When WS2 (P63/mmc) at ambient pressure is measured, the smallest direct gap is 1.97 eV (spectroscopic ellipsometry). PBE+D3(BJ) gives WS$_2$ [P6$_3$/mmc] (at p = 3 GPa) a calculated minimum direct energy gap of 1.895 eV.
r²SCAN gives Si$_2$GeSn [P3m1] (+1.5% [11$\bar{2}$0] uniaxial strain) a ΔE vs. the undeformed cell of 2.000 meV atom⁻¹ and a uniaxial stress (tension positive) of 1.819 GPa.